Calculations on Ga2Al4P5As (P3m1) with GFN1-xTB (tight binding) (remark: without LO-TO splitting) yield a highest phonon wavenumber at q = 0 (without LO–TO splitting) of 425 1/cm.

With GGA-PBEsol, we obtain for HfNiGa2 (Cmcm) (remark: without LO-TO splitting) a highest phonon wavenumber at q = 0 (without LO–TO splitting) of 268 1/cm.

Calculations on Ti5NbNi6 (Immm) with GGA-PBEsol (remark: without LO-TO splitting) yield a highest phonon wavenumber at q = 0 (without LO–TO splitting) of 306 1/cm.

Calculations on Y2ZrN3 (P-3m1) with MACE-MPA-0 (machine-learned potential) (remark: without LO-TO splitting) yield a highest phonon wavenumber at q = 0 (without LO–TO splitting) of 491 1/cm.

Calculations on Ti4MoGa (P4/mcc) with HSE06 hybrid DFT (remark: without LO-TO splitting) yield a highest phonon wavenumber at q = 0 (without LO–TO splitting) of 300 1/cm.

With SevenNet-l3i5 (machine-learned potential), we obtain for BaIn2B2O7 (Cmcm) (remark: without LO-TO splitting) a highest phonon wavenumber at q = 0 (without LO–TO splitting) of 1281 1/cm.

Calculations on Ru2CoPtNi2 (P4mm) with DFT-LDA (remark: without LO-TO splitting) yield a highest phonon wavenumber at q = 0 (without LO–TO splitting) of 280 1/cm.

Calculations on PtS (P42/mmc) (+0.75% biaxial strain in the (001) plane) with WC (remark: without LO-TO splitting) yield a highest phonon wavenumber at q = 0 (without LO–TO splitting) of 471 1/cm.

Calculations on Ga5Al2P3Sb4 (R3m) with SevenNet-0 (machine-learned potential) (remark: without LO-TO splitting) yield a highest phonon wavenumber at q = 0 (without LO–TO splitting) of 407 1/cm.

Calculations on C10H24Cu2N4O8 (P-1) with CHGNet 0.3.0+D3(BJ) (machine-learned potential) (remark: not the ground state; without LO-TO splitting) yield a highest phonon wavenumber at q = 0 (without LO–TO splitting) of 3021 1/cm.

Experiment gives unstrained Mg2GeO4 (Fd-3m) a highest zone-centre phonon of 777 cm⁻¹ (powder, Raman). Calculations on magnesium orthogermanate (I-42d) (on the lattice of Mg2SiO4) with GGA-PBEsol (remark: without LO-TO splitting) yield a highest phonon wavenumber at q = 0 (without LO–TO splitting) of 746 1/cm.

Calculations on In3PAs2 (I-4m2) with r2SCAN meta-GGA (remark: without LO-TO splitting) yield a highest phonon wavenumber at q = 0 (without LO–TO splitting) of 303 1/cm.